Within DFT-r2SCAN, InCaF3 (R-3c, rhombohedral) is found to have an atomic volume of 17.3 Å3/atom.

NbTaK2N4 (I-4, tetragonal) was studied in DFT-r2SCAN, where its atomic volume equals 18.3 Å3/atom.

Within DFT-r2SCAN, ZnCuCaP2 (P3m1, trigonal) is found to have an atomic volume of 18.1 Å3/atom.

Pd3Se8 (R-3) was studied in DFT-r2SCAN, where its atomic volume equals 21.5 Å3/atom.

Ti4MgLiSi4 (P4/m, tetragonal) (NSP calculation) was studied in DFT-r2SCAN, where its atomic volume equals 15.4 Å3/atom.

Within DFT-r2SCAN, CrK2O4 (Pnma, orthorhombic) is found to have an atomic volume of 16.5 Å3/atom. In the lab, it shows a volume of 16.84 Å³/atom (diffraction).

Within DFT-HSE06, GaInO3 (R3c, rhombohedral) is found to have an atomic volume of 11.0 Å3/atom. Measurements on GaInO3 (P63/mmc) find a volume of 11.42 Å³/atom (diffraction).

Within r2SCAN+rVV10, VBeCsO4 (F-43m, cubic) is found to have an atomic volume of 16.3 Å3/atom.

Within DFT-r2SCAN, Pt2YB2C (I4/mmm, tetragonal) is found to have an atomic volume of 12.9 Å3/atom.

NbTaBa2O6 (Fm-3m, cubic) was studied in DFT-r2SCAN, where its atomic volume equals 13.8 Å3/atom.

Na2SbAsF12 (R-3, rhombohedral) was studied in DFT-r2SCAN, where its atomic volume equals 14.3 Å3/atom.

Within DFT-HSE06, Sn2ZnSrO6 (R3, rhombohedral) is found to have an atomic volume of 14.8 Å3/atom.

TaKSeF4 (Cmc2_1, orthorhombic) was studied in r2SCAN+rVV10, where its atomic volume equals 19.0 Å3/atom.

Within DFT-r2SCAN, AlZnMgLi (F-43m, cubic) (NSP calculation) is found to have an atomic volume of 16.0 Å3/atom.

Within r2SCAN+rVV10, K2PdP2 (P21/m) (no spin) is found to have an atomic volume of 25.2 Å3/atom. Experiment gives K2PdP2 (Cmcm) a volume of 26.05 Å³/atom (diffraction).

rhombohedral PbCsF3 was studied in DFT-r2SCAN, where its atomic volume equals 22.1 Å3/atom. Experiment gives PbCsF3 (R3c) a volume of 21.84 Å³/atom (diffraction).

Within optB88-vdW, NbTiSe3S3 (Pm, monoclinic) is found to have an atomic volume of 20.1 Å3/atom.

TiNd2O2N2 (P4_2/ncm, tetragonal) (NSP calculation) was studied in DFT-r2SCAN, where its atomic volume equals 13.7 Å3/atom.

RuBaBH (P4/nmm, tetragonal) was studied in DFT-r2SCAN, where its atomic volume equals 18.4 Å3/atom.

Within DFT-PBEsol, LuPd2CdSb2 (P-4m2) is found to have an atomic volume of 21.9 Å3/atom.

BaBi2Po7 (R-3m) was studied in r2SCAN+rVV10, where its atomic volume equals 38.6 Å3/atom.

CaO2 (Pa-3, cubic) was studied in r2SCAN+rVV10, where its atomic volume equals 13.1 Å3/atom.

Within DFT-r2SCAN, Ir2ZrLi (P6_3/mmc, hexagonal) is found to have an atomic volume of 16.3 Å3/atom.

Sr2InGe2 (P4/mbm) was studied in DFT-PBEsol, where its atomic volume equals 26.4 Å3/atom.